LDA gives Zn2NiO3 (P-3m1) (on the lattice of Mn2NiO3) a maximum local spin moment of 1.494 μB.
PBE+D3(BJ) predicts that a 2D form of AlCuAsI has a computed band gap of 0.0 eV.
GGA-PBEsol gives NbWTe4 (P-6m2) (-3% biaxial strain in the (0001) plane, other dimensions held) a DOS within ~0.2 eV of E_F of 0.710 states/eV per atom.
PET-OMat-S (machine-learned potential) predicts that Pd2Ru2GeSi3 (Pm) has an incompressibility of 158 GPa.
GGA-PBEsol gives a 2D form of GeBi2Te4 an average in-plane Young's modulus Y_2D of 81.50 N/m.
GW (G0W0 from PBE) predicts that zinc-blende aluminum phosphide (+3% biaxial strain in (111), no Poisson relaxation) has a computed band gap of 2.2 eV. As measured, unstrained AlP (F-43m) has a band gap of 2.45 eV (300 K).
GGA-PBEsol predicts that InP (indium phosphide) (remark: without LO-TO splitting) has a highest Γ-point phonon frequency of 296 cm⁻¹. Measurements on it find a highest zone-centre phonon of 302 cm⁻¹ (zinc blende, confocal micro-Raman).
GGA-PBEsol gives In2Cu3ScO6 (C2/m) (under uniaxial strain of +0.5% in the [010] direction) a longest O–neighbour distance in the first coordination sphere of 1.826 Å and a mean transverse normal strain of -0.125 %.